Computed values

Q: What does Tersoff (force field) give for 10H-SiC (P3m1) (+1% uniaxial strain along [0001])?
A: The cell volume per atom is 10.4 Å3/atom.
Experimentally, unstrained SiC (P3m1) has a volume of 10.34 Å³/atom (diffraction).

Q: What does MACE-MPA-0 (machine-learned potential) give for FePdCu2 (P4mm)?
A: The lowest optical-branch frequency at the BZ center (negative for an imaginary mode) is 107.0 cm-1.

Q: What does LAK give for SrW2Si2C (P4/mmm, No. 123)?
A: The formation energy from the elements is -0.15 eV per atom.

Task: estimate the BEEF-vdW result for MgIn3O (Pm-3m, No. 221).
Answer: cell volume per atom 24.0 Å3/atom

Q: What does DFT (PBEsol) give for Ba2In3Sn (Cm, No. 8)?
A: The formation energy from the elements is -0.55 eV per atom.

Q: What does DFT (PBEsol) give for Ba3Hf3Sb5P (Cm)?
A: The mean density of states in a window of roughly ±0.4 eV centred on E_F is 0.308 states/eV per atom, the Voigt–Reuss–Hill shear modulus is 27.99 GPa, the VRH-averaged elastic modulus E is 72.10 GPa, the highest Γ-point phonon frequency of the simulation cell is 248.7 cm-1, the BaHfP2–BaHfSb2 mixing energy (R-3m endmembers as reference) is 13.64 meV per atom and the Poisson's ratio ν_H in the Hill approximation is 0.288.

Task: estimate the HSE06 hybrid DFT result for MnGa2Se4 (I-4, No. 82) ((001) biaxial strain, ε = -2.4%).
Answer: unit-cell edge length a 5.610 Å, lattice constant c 11.12 Å, ρ 4.841 g/cc, mean distance to the closest neighbouring atom 2.437 Å, shortest bond length from Se to its first coordination sphere 2.418 Å and maximum distance from Se to its first-shell neighbors 2.550 Å
Measurements on unstrained MnGa2Se4 (I-4) find a = 5.676, c = 10.76 Å (diffraction).

Task: estimate the DFT-LDA result for Co4ZrTaSi4 (Cmmm, No. 65).
Answer: mean density of states in a window of roughly ±0.4 eV centred on E_F 0.573 states/eV per atom